Computed values

Sr2LuAsO6 in C2/m by hybrid DFT (HSE06) → calculated band gap 5.52 eV
yttrium tantalate in P21, monoclinic by DFT (LDA) → calculated band gap 3.01 eV; vs experimental value: YTaO4 (P2/c): band gap 5.1 eV (powder, absorption edge and luminescence excitation)
IrPTe in Pmn21, orthorhombic by DFT (PBEsol) → calculated band gap 0.28 eV
In3AgAu3Sb2 in I-4m2, tetragonal, ε_biax = -1% in the (110) plane by MGGAC → calculated band gap 0.00 eV
Ge2N2O in Cmc21, -0.75% uniaxial strain along [100] by hybrid DFT (HSE06) → calculated band gap 4.58 eV
Zr2HfGeO8 in I4/mmm, tetragonal by hybrid DFT (HSE06) → calculated band gap 1.13 eV
C6H2B2Cl2Se4 in P-1, triclinic, (001) in-plane biaxial strain of -3%, no out-of-plane cell relaxation by HSE06+D3(BJ) → calculated band gap 3.77 eV
ZnMo3 in Pm-3n, cubic by r²SCAN+rVV10 → calculated band gap 0.00 eV
SbNO in I212121, orthorhombic, under uniaxial strain of -3% in the [001] direction by r²SCANh → calculated band gap 2.39 eV
manganese tetraboride in Immm, orthorhombic, ε_biax = +2.4% in the (100) plane by DFT (LDA) → calculated band gap 0.00 eV
Cu3Ca3As2Sb in P-62m, hexagonal by LAK (remark: doubtful: so small a gap may close between the k-points) → calculated band gap 0.05 eV
TlAgCdS2 in P2/c by Hartree-Fock → calculated band gap 6.58 eV
Au2Al in P63/mmc by PBEsol+SOC → calculated band gap 0.00 eV; vs experimental value: Au2Al (phase not stated): band gap 0 eV (metallic, no gap)
Cs2H2SSe in P1, triclinic by DD-RSH-CAM → calculated band gap 5.45 eV
SrNa2Se2 in P-3m1, trigonal, ε_biax = +2% in the (11-20) plane by mTASK → calculated band gap 5.49 eV
V6NO in R-3, rhombohedral, in the unit cell of Ti6NO by PBEsol+DMFT → calculated band gap 0.00 eV